## FeVO4 (iron vanadate) (Cmmm)
PBEsol+U results
magnetic moment: 0.83 Bohr magnetons per atom

## 1T-chromium disulfide, uniaxial strain ∥ [1-100]: +2.4%, transverse dimensions constant
rev-vdW-DF2 results
magnetic moment: 0.69 Bohr magnetons per atom

## TiCrCN (Cm), (001) plane strained biaxially by +0.75%
r2SCAN+rVV10 results
magnetic moment: 0.00 Bohr magnetons per atom

## CrSb2 (chromium diantimonide) (Fdd2)
DFT-PBEsol results
magnetic moment: 0.00 Bohr magnetons per atom
measured: CrSb2 (I4/mcm): saturation moment per atom = 0.4 μB (saturation moment)

## Cr2AlNbSe6 (R3)
DFT (LDA) results
magnetic moment: 0.42 Bohr magnetons per atom

## Ni3Pt2Fe5 (P4/mmm), (001) plane strained biaxially by -1%
WC results
magnetic moment: 1.58 Bohr magnetons per atom

## AlZn2Mn3 (P4/mmm)
DFT-PBEsol results
magnetic moment: 1.40 Bohr magnetons per atom

## PtVS2Se2 (C2/m)
DFT (r2SCAN) results
magnetic moment: 0.20 Bohr magnetons per atom

## MnS2 (manganese disulfide) (Pnnm), (001) plane strained biaxially by +1.5%
RPBE results
magnetic moment: 0.00 Bohr magnetons per atom

## VTe2 (P-3m1)
r2SCAN+rVV10 results
magnetic moment: 0.46 Bohr magnetons per atom

## VTaSe5 (Pm)
DFT-PBE results
magnetic moment: 0.10 Bohr magnetons per atom

## HfCr2Ta3N6 (Pmm2), on the lattice of HfTi2Ta3N6
DFT-PBE results
magnetic moment: 0.45 Bohr magnetons per atom

## V3MoO6 (R3)
SCAN results
magnetic moment: 0.61 Bohr magnetons per atom

## EuMg2Sb2 (P-3m1), at 6 GPa
LDA+U results
magnetic moment: 1.40 Bohr magnetons per atom
measured: EuMg2Sb2 (trigonal CaAl2Si2-type, P-3m1) at ambient pressure: saturation moment per atom = 1.4 μB (single crystal, in a saturating field, 1.8 K, isothermal magnetization up to 5.5 T)

## L12 FeNi3, 5 GPa
WC results
magnetic moment: 1.18 Bohr magnetons per atom
measured: FeNi3 (Pm-3m) at ambient pressure: saturation moment per atom = 1.183 μB (magnetic induction)

## TaLaCo2N4 (I-4m2), 6 GPa
WC results
magnetic moment: 0.55 Bohr magnetons per atom